trigonal YCuTe2 in #156, temperature: 300; r2SCAN+rVV10; largest principal value of the r2SCAN BTE lattice thermal conductivity tensor at 300 K: 4.71 W/mK; directionally averaged lattice thermal conductivity κl at 300 K for a monoisotopic composition (Peierls–Boltzmann equation, r2SCAN): 4.29 W/mK; fractional four-phonon contribution to the inverse lifetime of heat-carrying phonons at 300 K from Boltzmann transport theory at the r2SCAN level: 11.0 %; κ-weighted median phonon MFP (r2SCAN, BTE, 300 K): 55.3 nm; lattice thermal conductivity κa at 300 K from r2SCAN BTE calculations: 4.71 W/mK; b-axis κl at T = 300 K obtained by solving the BTE with the r²SCAN functional: 4.71 W/mK
CaGa2 in P63/mmc, (0001) surface; r2SCAN+rVV10; surface energy: 1.08 J/m^2
Ba2Si3O8 in P21/c; r2SCAN0; computed bandgap energy: 7.39 eV
MnMoTeO6 in P21212; r2SCAN+U+rVV10; E_f: -1.74 eV/atom
tetragonal Nb3Te2 in #139; DFT (r2SCAN); spin polarization P of the electric current (P < 0 for minority spin): 0.00 %; ħω_p (minimum over directions): 1.22 eV; maximum plasma frequency over all directions: 4.90 eV; resistivity–mean free path product: 18.1 10⁻¹⁶ Ω m²; minimum ρλ over the transport axes: 12.7 10⁻¹⁶ Ω m²; (ρλ)_max (worst axis): 127.9 10⁻¹⁶ Ω m²
tetragonal SrRh2Sb2(101) slab in #129; r2SCAN+rVV10; surface energy: 1.08 J/m^2
monoclinic FeNiAs4 in #14; DFT (r2SCAN); modulus of elasticity in shear: 83 GPa; Young's modulus E: 202 GPa
ZnCrP2O7 in P21/c; r2SCAN+U; volume: 11.5 Å³ per atom
hexagonal CaIn2P2 in #194; HSE06 with spin-orbit coupling where it matters, at 300 K; conduction-band DOS effective mass from HSE06: 0.58 m0
ζ-Ti4N3; anisotropic Eliashberg theory in r2SCAN; superconducting transition temperature from anisotropic Eliashberg theory in r2SCAN, including any correction for spin-orbit coupling: 3.1 K
monoclinic Fe8Ga2Ge(20-1) slab in #12; DFT (r2SCAN); surface energy: 1.66 J/m^2
ZnTiF6 in R-3; hybrid DFT (HSE06); lattice thermal conductivity along the a axis at 300 K from the Boltzmann transport equation with HSE06: 1.95 W/mK; phononic thermal conductivity κph parallel to the crystallographic b axis at 300 K from the BTE at the HSE06 level: 1.95 W/mK; lattice part of the thermal conductivity parallel to c at 300 K (Boltzmann transport theory, HSE06 hybrid DFT): 2.21 W/mK; κ-weighted median phonon MFP (HSE06, BTE, 300 K): 2.0 nm; directionally averaged lattice thermal conductivity κL of the isotopically pure crystal at 300 K from the HSE06 phonon BTE: 2.04 W/mK; relative weight of the four-phonon channel in the scattering of phonons that carry heat, from HSE06-based Boltzmann transport at 300 K: 30.8 %
tetragonal RbTl2Sn2 in #139; r2SCAN+rVV10; modulus of elasticity in shear: 12 GPa; Young's modulus E: 32 GPa
orthorhombic dicalcium germanide (Ca2Ge) in #62; TASK; computed energy difference ΔEg between the smallest direct and fundamental band gaps in TASK: 0.00 eV
perovskite samarium scandate; DFT (r2SCAN); volume: 12.7 Å³ per atom; vs experimental value: volume = 12.70 Å³/atom (diffraction)
tetragonal Mg2VRh5B2(110) slab in #127; DFT (r2SCAN); surface energy: 2.23 J/m^2
rhombohedral Ba4SrHf5O15 in #166; G0W0@r2SCAN, with spin-orbit coupling where it matters, averaged at 300 K, over all directions; average effective mass of holes in one-shot GW: 1.96 m0
rhombohedral GeSi3Te4 in #160; r2SCAN+rVV10; κ-weighted median phonon MFP (r2SCAN, BTE, 300 K): 21.2 nm; fractional four-phonon contribution to the inverse lifetime of heat-carrying phonons at 300 K from Boltzmann transport theory at the r2SCAN level: 10.8 %
rhombohedral Sb2SeCl in #166; r2SCAN+rVV10; modulus of elasticity in shear: 12 GPa; Young's modulus E: 32 GPa
BaZnOS in Cmcm, gap: HSE06, wavelength: 589, thickness: 500; r2SCAN with independent particles and HSE06's gap, at long wavelengths; n(0) (IPA): 2.14; Δn(ω→0) in the IPA: 0.150
Li4SrCa2Si2N6 in C2/m, temperature: 300; Boltzmann equation in PET-MAD, on a structure that the potential relaxed and DFT didn't; average κL at 300 K (MLIP, BTE): 3.29 W/mK; largest eigenvalue of the κl tensor at 300 K (MLIP + BTE): 3.94 W/mK; lattice contribution to the thermal conductivity at 300 K, minimized over direction (Boltzmann equation, ML interatomic potential): 2.72 W/mK; anisotropy factor κ_lat(max)/κ_lat(min) at T = 300 K from the BTE with MLIP force constants: 1.44; Tr(κL)/3 of the isotope-pure crystal at 300 K from the phonon Boltzmann equation with an ML interatomic potential: 3.34 W/mK; mean frequency-normalised phonon linewidth at 300 K from MLIP-based Boltzmann transport: 2.40 %
tetragonal Sc2OsSn in #123; G0W0@r2SCAN; G0W0 quasiparticle lifetime of electrons 2 eV above the Fermi level: 10.8 fs; inelastic mean free path of electrons at 2 eV from one-shot GW: 3.1 nm; inelastic mean free path of electrons at 5 eV from one-shot GW: 0.6 nm; G0W0 quasiparticle lifetime of holes 2 eV below the Fermi level: 11.6 fs; G0W0 hole inelastic mean free path at 2 eV: 4.3 nm
orthorhombic CaPr2BeO5 in #33; DFT (r2SCAN); E_f: -3.37 eV/atom
niningerite (magnesium sulfide); HSE06 with spin-orbit coupling, on the junction's k-mesh; computed Eg of the junction material (with SOC): 3.77 eV